Calculated properties

## Co₂IrAl₃ in P-3m1
DFT (PBEsol) results
volume per atom: 12.1 Å3/atom

## HfWC in P3m1, (11-20) surface, 4.6 Å film
DFT (PBEsol) results
D(E) averaged from about 0.2 eV below to about 0.2 eV above EF: 0.589 states/eV per atom

## Hf₃ZrC₂N₂ in Pmm2, substitutional O impurity at the N site (next to 6 Hf), 12.5% O
r2SCAN meta-GGA results
D(E) averaged from about 0.4 eV below to about 0.4 eV above EF: 0.218 states/eV per atom

## Mg4SiGe in R-3m, (11-20) surface, 6.7 Å film
PET-OMat-S (machine-learned potential) results
surface energy γ: 0.79 J m⁻²

## VCrAs₂ in Pmc2₁, substitutional P impurity at the As site (next to 2 As, 2 Cr and 4 V), 6.25% P
r2SCAN meta-GGA results
a: 3.297 Å
unit-cell parameter b: 6.145 Å
lattice parameter c: 5.690 Å
average bond length at the dopant site (8 nearest neighbors): 2.540 Å
lattice volume change on a per-atom basis: -0.759 %

## PtCoO₂ in R-3m, substitutional Cu impurity at the Co site, 25% Cu
DFT (PBEsol) results
remark: doubtful
total spin magnetic moment of the cell: 1.646 μ_B

## tetradymite (Bi₂Te₂S) in R-3m, nanosheet, 1 layer
r2SCAN+rVV10 results
theoretical electronic band gap: 1.20 eV
observed: bulk Bi2Te2S (R-3m): band gap = 0.22 eV (polycrystal, from the Seebeck coefficient against temperature)

## TaNb₂AlCN₃ in Pmm2
r2SCAN meta-GGA results
mass per unit volume: 8.960 g cm⁻³
⟨dNN⟩: 2.127 Å
a: 3.045 Å
unit-cell parameter b: 4.362 Å
lattice parameter c: 6.248 Å
average nearest-neighbor distance around Nb (CN = 6): 2.185 Å

## (11-20) ZnInAlO₄ surface in R3m, 4.9 Å film
HSE06 hybrid DFT results
electron affinity (EA): 3.93 eV

## LaCuAl₃, (100) surface slab, about 8 Å thick
DFT-LDA results
D(E) averaged from about 0.2 eV below to about 0.2 eV above EF: 0.632 states/eV per atom

## rutile SnO2 in P42/mnm, In substituting for Sn, 1 in 8
DFT (PBEsol) results
a: 4.802 Å
lattice parameter c: 3.227 Å
average bond length at the dopant site (6 nearest neighbors): 2.142 Å
lattice volume change on a per-atom basis: 1.556 %

## RuNiAl₆ in P-6m2
PET-OMat-S (machine-learned potential) results
volume per atom: 15.1 Å3/atom

## (11-20) CoRhAl surface in P3m1, 4.0 Å film
revPBE results
vacuum work function: 4.10 eV

## wolframite-type scandium orthotantalate
DFT (PBEsol) results
volume per atom: 11.6 Å3/atom

## (11-20) CoNiGeSi₃ surface in R3m, 7.7 Å film
DFT (PBEsol) results
vacuum work function: 4.96 eV

## In2B2AsP3 in Pm, Ge substituting for In (next to 1 As and 3 P), 1 in 8
r2SCAN meta-GGA results
theoretical energy separation between the highest filled and lowest empty states: 0.000 eV

## Co (cobalt metal) in Fm-3m, (311) surface plane, 13.8 Å film
DFT (PBEsol) results
remark: doubtful: it includes the strain energy of another functional's geometry
surface energy γ: 2.97 J m⁻²
observed: Co (Fm-3m): mean surface energy = 2.282 J/m² (high temperature, near melting point)

## alpha-dibismuth triselenide, nanosheet, 1 layer
r2SCAN meta-GGA results
IP: 6.19 eV

## HfSnS₄ in P2/m, substitutional Nb impurity at the Hf site, under +1.5% of biaxial strain in the (100) plane ({0001} on the underlying hexagonal axes), 1 in 4
PBE+D3(BJ) results
ΔE_sub: 1.77 eV

## (110) chalcopyrite silver selenogallate surface, 4.2 Å film
r2SCAN meta-GGA results
theoretical direct gap Eg,dir: 2.868 eV
observed: bulk AgGaSe2 (chalcopyrite, I-42d): band gap = 1.83 eV (300 K)

## Sb2SSeTe, neutral Te vacancy (3-fold site) in a sheet, 20-atom cell
DFT (PBE) results
remark: doubtful
electron affinity (EA): 4.68 eV

## B2 iron rhodium
DFT (PBE) results
largest atomic spin magnetic moment: 3.232 μ_B
observed: ordered moment = 3.17 μB (CsCl type, for Fe, ferromagnetic state above 320 K, near-equiatomic)

## (010) MgCd₃S₄ surface in P2₁/m, 7.6 Å film
HSE06@PBE results
electron affinity (EA): 4.36 eV

## Sc₂InN₃ in P-3m1, substitutional S impurity at the N site (next to 3 In and 3 Sc), 1 in 12
DFT (PBEsol) results
theoretical max. energy gap near EF: 0.803 eV
theoretical energy separation between the highest filled and lowest empty states: 0.000 eV

## Ge3Si3N8 in C2, neutral N vacancy (site 4 of 4), 28-atom cell
DFT (PBE) results
remark: doubtful
total spin magnetic moment of the cell: 0.482 μ_B
largest atomic spin magnetic moment: 0.035 μ_B

## Na₂Te (disodium telluride) in Fm-3m, (110) surface plane, 12.9 Å film
HSE06@PBE results
IP: 5.15 eV

## AlN (aluminium nitride) in F-43m, (110) surface plane, 7.7 Å film
r2SCAN+rVV10 results
theoretical electronic band gap: 2.79 eV
observed: bulk AlN (zincblende, F-43m): band gap = 5.4 eV (298 K)

## Ti3CN2 in P-3m1, (10-10) surface, 5.2 Å film
SevenNet-0 (machine-learned potential) results
surface energy γ: 2.69 J m⁻²

## BaPbMoWO₈ in I-4
PET-OMAD-S (machine-learned potential) results
compression modulus: 65 GPa

## WSSe, sheet
DFT (PBEsol) results
a: 3.208 Å
⟨dNN⟩: 2.443 Å
out-of-plane distance between the outermost atoms: 3.243 Å
average nearest-neighbor distance around W (CN = 6): 2.463 Å

## Be₄ReGa in F-43m, substitutional Cd impurity at the Ga site, 1 in 4
DFT (PBEsol) results
D(E) averaged from about 0.4 eV below to about 0.4 eV above EF: 0.465 states/eV per atom

## zirconium sulfocarbide MAX phase
DFT-LDA results
D(E) averaged from about 0.4 eV below to about 0.4 eV above EF: 0.239 states/eV per atom